Simulation summary

* Li2Ba2BiSb (Imma), +2% biaxial strain in the (001) plane: PBEsol volume per atom 31.4 Å3/atom
* lithium platinum oxide (Li₄PtO₄) (I4/m, tetragonal): r²SCAN volume per atom 9.8 Å3/atom
* Ba-Au-Zn-Ga compound BaAuZn₂Ga (I4mm, tetragonal): PBEsol volume per atom 21.5 Å3/atom
* Mn-Al-Sn compound MnAlSn (P4/nmm, tetragonal): PET-OMat-S (machine-learned potential) volume per atom 17.5 Å3/atom
* rubidium scandium thallium selenide (RbSc₂TlSe₄) (P6̄m2, hexagonal): HSE06 volume per atom 26.9 Å3/atom
* PbZn₄S₂Te₃ (Cm, monoclinic): HSE06 volume per atom 27.7 Å3/atom
* YbCo2Ga2 (I4/mmm), -1% biaxial strain in the (001) plane: r²SCAN volume per atom 15.7 Å3/atom
* cubic KNbO₃, at 12 gigapascals: WC volume per atom 12.0 Å3/atom [measured: KNbO3 (P4mm) at ambient pressure: volume 12.98 Å³/atom (diffraction)]
* indium sulfide (In₂S₃) (Cc, monoclinic): MACE-MPA-0 (machine-learned potential) volume per atom 27.2 Å3/atom [measured: In2S3 (R-3c): volume 21.83 Å³/atom (diffraction)]
* Co-Ag-Bi compound CoAgBi₆ (R3̄, rhombohedral): LDA volume per atom 26.5 Å3/atom
* Ni-In-Sn compound Ni₂InSn (Ama2, orthorhombic), at 4 gigapascals: r²SCAN volume per atom 15.6 Å3/atom
* GeSiO₄ (C222₁, orthorhombic): PBEsol volume per atom 14.6 Å3/atom
* cobalt aluminum chloride (CoAlCl₆) (C2/m, monoclinic): optB88-vdW volume per atom 21.2 Å3/atom
* Ti-Mo-Cu compound Ti₆MoCu (I4/mmm, tetragonal): MACE-MPA-0 (machine-learned potential) volume per atom 15.9 Å3/atom
* KMnBiCl6 (P312), spins alternating (10-10) planes: r²SCAN volume per atom 30.3 Å3/atom
* vanadium manganese germanide (VMn₂Ge) (P4/mmm, tetragonal): TM volume per atom 11.7 Å3/atom